First-principles data

Formula; Space group; System; Functional; Remark; Result; expt.
Ni2SnSb; #187; -; vdW-DF; -; "electronic DOS in a window of about ±0.2 eV centered on the Fermi energy 0.515 states/eV per atom; mean Fermi speed 6.313 10⁵ m/s"; -
Mn2FePt2Ni7; #65; neutral vacant Mn site (VMn), 24-atom supercell; HSE06; -; maximum local spin moment 4.083 Bohr magnetons; -
Ca3STe2; #194; (10-10) surface plane, 11.0 Å thick; optPBE-vdW; doubtful: the cells may differ in a second way, such as a distortion that only some of them made, so their differences needn't come from the stated change; EA 3.87 eV; -
MgZr3Ti2; #123; -; EAM (force field); without LO-TO splitting; highest-frequency Γ mode without LO–TO splitting 287 cm⁻¹; -
Sc2MnTeO8; #65; -; TASK; -; maximum local spin moment 3.147 Bohr magnetons; -
WMo2S6; Cm; -; r2SCAN+D3(BJ); -; average interlayer distance d 6.159 Å; -
TiTaMoRh; #216; (110) surface plane, 11.1 Å thick; HSE06; -; workfunction 4.61 eV; -
PbFAt; #129; -; rev-vdW-DF2; -; direction-averaged hole mass mh (harmonic mean) 0.722 m₀; -
Zr3Pd2In; #123; substitutional Ag impurity at the In site (AgIn), 1 out of 4; r2SCAN; -; relative change in volume per atom -0.814 %; -
Lu2Si2O7; #12; substitutional Rh impurity at the Lu site (RhLu), 1 out of 6; DSH; -; "theoretical max. energy gap near EF 6.920 eV; theoretical energy gap between occupied and unoccupied states 6.920 eV"; undoped Lu2Si2O7 (C2/m): optical gap 7.15 eV (10 K, exciton peak in synchrotron VUV luminescence excitation)
AlB2-type MnB2; -; substitutional vanadium impurity at the Mn site, 1 out of 8; PBEsol; -; ΔE_sub -0.89 eV; -
In5P2AsSb2; #22; substitutional Fe impurity at the In site (FeIn) (next to 4 Sb), 1 out of 15; r2SCAN+rVV10; -; ΔE_sub 1.42 eV; -
WRh8; #139; -; HSE06; -; heat of formation -0.21 eV atom⁻¹; -
CoPt4; -; (10-11)-oriented slab, approx. thickness: 7 Å, orientation: {733} (parent cubic basis); vdW-DF-cx; -; workfunction 5.48 eV; -
Zr2TiSnTe8; P2/m; sheet, 2 layers; HSE06+D3(BJ); -; workfunction 5.34 eV; -
Cd3Hg2Te5; #44; -; r2SCAN+D3(BJ); doubtful: it includes the strain energy of another functional's geometry; heat of formation -0.38 eV atom⁻¹; -
Ba5Bi2O2; #123; neutral vacant Ba site (VBa) (14-fold site), 36-site supercell, all Δμ = 0 relative to the elemental phases; r2SCAN+rVV10; doubtful: it includes the strain energy of another functional's geometry; energy of formation 4.58 eV; -
ScAlTa2O8; Cmmm; (010) surface, 10.1 Å film; r2SCAN; -; valence band maximum below the vacuum level 7.25 eV; -
HfPd5In4; P4/mmm; -; PET-OMat-S (machine-learned potential); -; "elastic modulus C44 37.93 GPa; ν (Hill average) 0.369; longitudinal acoustic velocity (polycrystalline average) 3.694 km/s; shear sound speed (polycrystalline) 1.684 km/s; Debye temperature from elastic constants 214.6 K"; -
Ca2Pt4Zn3Sn; #115; substitutional Li impurity at the Zn site (LiZn) (5-fold site), 1 out of 12; HSE06; doubtful: it includes the strain energy of another functional's geometry; ΔE_sub 0.39 eV; -
MgBeZnTe3; #156; (11-20) surface plane, 4.2 Å thick; HSE06; -; EA 3.21 eV; -
B2 VRu; Pm-3m; Lu substituting for V, 1 in 16; r2SCAN; -; ΔE_sub 0.02 eV; -
Ca4MgAg3; P4/mmm; neutral O interstitial, 32-atom cell, from the pure elements; LDA; doubtful: it includes the strain energy of another functional's geometry; energy of formation -5.48 eV; -
Au2AgAlTe4; I-42m; Bi substituting for Au, 1 in 8; r2SCAN; -; electronic DOS in a window of about ±0.4 eV centered on the Fermi energy 0.486 states/eV per atom; -
Nb2GaC MAX phase; P63/mmc; Ti substituting for Nb, 1 in 16; OFR2; -; electronic DOS in a window of about ±0.4 eV centered on the Fermi energy 0.407 states/eV per atom; -
SiO2; P212121; Pt substituting for Si (site 1 of 2), 12.5% Pt; DD-PBE0; -; "theoretical energy gap between occupied and unoccupied states 4.912 eV; total spin magnetic moment of the cell 2 Bohr magnetons; maximum local spin moment 0.949 Bohr magnetons"; -
Hf2Zr2TiS10; #8; neutral Hf on the Zr site (HfZr) (site 2 of 2), 30-atom supercell; M06-2X; -; "theoretical max. energy gap near EF 3.869 eV; theoretical energy gap between occupied and unoccupied states 3.869 eV"; -
IrAgGe2; #31; (100) surface plane, 3.7 Å thick; r2SCAN; -; workfunction 4.99 eV; -
BaScAs; #129; substitutional Pb impurity at the As site (PbAs), 1 out of 8; PBEsol; -; electronic DOS in a window of about ±0.4 eV centered on the Fermi energy 1.107 states/eV per atom; -
Nb2CuSi2; #71; (100) surface plane, 5.5 Å thick; r2SCAN+SOC; -; workfunction 4.45 eV; -
MoW3Cr2Pd2N2; #69; -; MACE-MPA-0 (machine-learned potential); -; "Voigt–Reuss–Hill shear modulus 99.70 GPa; VRH-averaged elastic modulus E 267.4 GPa; maximum phonon frequency at Γ (simulation cell) 718.8 cm⁻¹; mixing energy relative to Mo2CrPdN and W2CrPdN in the P4/mmm structure -0.354 meV atom⁻¹; ν (Hill average) 0.341; longitudinal acoustic velocity (polycrystalline average) 5.737 km/s"; -
Ta3SiGe5; #5; -; r2SCAN; -; heat of formation -0.23 eV atom⁻¹; -